{"compound": "hexagonal ScAuSn", "space_group": "P-62m", "method": "HSEsol", "computed bandgap energy [eV]": 0.00}
{"compound": "rhombohedral B2PAs", "space_group": "R3m", "system": "biaxially strained by +2.4% in the (10-10) plane", "method": "DD-PBE0", "computed bandgap energy [eV]": 1.32}
{"compound": "monoclinic Pb2CdZnSe4", "space_group": "Pm", "system": "at 1 gigapascals", "method": "DSH", "computed bandgap energy [eV]": 2.00}
{"compound": "monoclinic In2GeS", "space_group": "Cm", "method": "HSE06", "computed bandgap energy [eV]": 0.00}
{"compound": "cubic As4GeS8", "space_group": "F-43m", "system": "at 4.5 gigapascals", "method": "LAK", "computed bandgap energy [eV]": 1.24}
{"compound": "GaBr2I", "space_group": "C2/m", "method": "r²SCAN+D3(BJ)", "computed bandgap energy [eV]": 2.10}
{"compound": "cubic Sr2BiTaO6", "space_group": "Fm-3m", "method": "HSE06", "computed bandgap energy [eV]": 3.31}
{"compound": "FeBi2", "space_group": "I4/mcm", "system": "spins up-up-down-down", "method": "r2SCAN", "computed bandgap energy [eV]": 0.00}
{"compound": "AuTaS3", "space_group": "Cmcm", "system": "at 16 GPa", "method": "HSE06", "computed bandgap energy [eV]": 0.00}
{"compound": "trigonal W2Re2Se5Te3", "space_group": "P3m1", "method": "TM", "computed bandgap energy [eV]": 0.00}
{"compound": "wurtzite zinc telluride", "system": "biaxially strained by -0.8% in the (10-10) plane", "method": "DD-r²SCANH", "computed bandgap energy [eV]": 2.43, "experimental value": "ZnTe (P63mc): band gap 2.3 eV (nanostructure, micro-photoluminescence of single nanowires at room temperature)"}
{"compound": "Ti4Ru6Bi2SbAs", "space_group": "Cm", "system": "-2% biaxial strain in the (001) plane", "method": "r2SCAN", "computed bandgap energy [eV]": 0.32}
{"compound": "Al3BiTe2", "space_group": "I4/mmm", "system": "on the lattice of In3BiTe2", "method": "AM05", "computed bandgap energy [eV]": 0.00}
{"compound": "Hf5Fe4Al", "space_group": "P4/mmm", "method": "HSE06", "computed bandgap energy [eV]": 0.00}
{"compound": "anti-CdI2-type dititanium oxide", "system": "[0001] axis strained uniaxially by +0.5%", "method": "PBEsol+DMFT", "computed bandgap energy [eV]": 0.00}
{"compound": "rhombohedral Cd2Hg3S3Se2", "space_group": "R-3m", "system": "keeping the Cd2Pb3S3Se2 lattice", "method": "HSE06", "computed bandgap energy [eV]": 0.00}